- ScPt5As (P4/mmm): HSE06 density of states within about 0.2 eV of the Fermi level 0.123 states/eV per atom, shear modulus (Hill average) 82.70 GPa, Young's modulus (Hill average) 219.7 GPa, elastic constant C11 307.0 GPa, elastic constant C12 177.3 GPa, elastic constant C13 157.3 GPa
- monoclinic Si₅Ge₃C₂ (No. 8), at 9 GPa: PBEsol density of states within about 0.2 eV of the Fermi level 0.100 states/eV per atom
- AlB2-type VB₂ (No. 191): LDA density of states within about 0.2 eV of the Fermi level 0.383 states/eV per atom, mean Fermi velocity 5.141 10⁵ m/s
- kagome FeGe, +2.4% uniaxial strain along [11-20], other dimensions held: AM05 density of states within about 0.2 eV of the Fermi level 0.905 states/eV per atom, spin polarisation near the Fermi level -57.75 %, largest spin moment on one atom 1.451 μB; vs expt.: unstrained FeGe (B35-type hexagonal kagome (CoSn type), P6/mmm): ordered moment = 1.5 μB (single crystal, for Fe, neutron scattering)
- rhombohedral Hf₅Tl₂N₃ (No. 166): SOGGA density of states within about 0.2 eV of the Fermi level 0.367 states/eV per atom
- trigonal MnTiSb₂ (No. 164): r2SCAN density of states within about 0.2 eV of the Fermi level 0.434 states/eV per atom, mean Fermi velocity 4.572 10⁵ m/s, spin polarisation near the Fermi level 2.55 %, shear modulus (Hill average) 43.48 GPa, Young's modulus (Hill average) 108.6 GPa, elastic constant C11 114.2 GPa
- tetragonal MnIn₂ (No. 123): optPBE-vdW density of states within about 0.2 eV of the Fermi level 0.639 states/eV per atom, mean Fermi velocity 4.417 10⁵ m/s, spin polarisation near the Fermi level -23.82 %, shear modulus (Hill average) 35.95 GPa, Young's modulus (Hill average) 89.30 GPa, elastic constant C11 123.5 GPa
- Mg3Pd4In2 (P-3m1): LAK density of states within about 0.2 eV of the Fermi level 0.336 states/eV per atom
- ζ′-Au₅Sn, +4.5% shear strain between [0001] and [1-100]: PBEsol density of states within about 0.2 eV of the Fermi level 0.279 states/eV per atom, shear stress 1.550 GPa
- monoclinic Mo₂Cr₃C₂ (No. 12), +1.2% uniaxial strain along [100]: MS-PBEl (remark: doubtful: the average over energy may be far from the value at the Fermi level itself, and can even change the other way) density of states within about 0.2 eV of the Fermi level 0.639 states/eV per atom
- monoclinic PtNb₂S₄Se₂ (No. 12), +2.4% biaxial strain in the (010) plane: SOGGA11 density of states within about 0.2 eV of the Fermi level 0.184 states/eV per atom
- NbW5Mo (Fmm2), -2% biaxial strain in the (010) plane: HSE03 density of states within about 0.2 eV of the Fermi level 0.346 states/eV per atom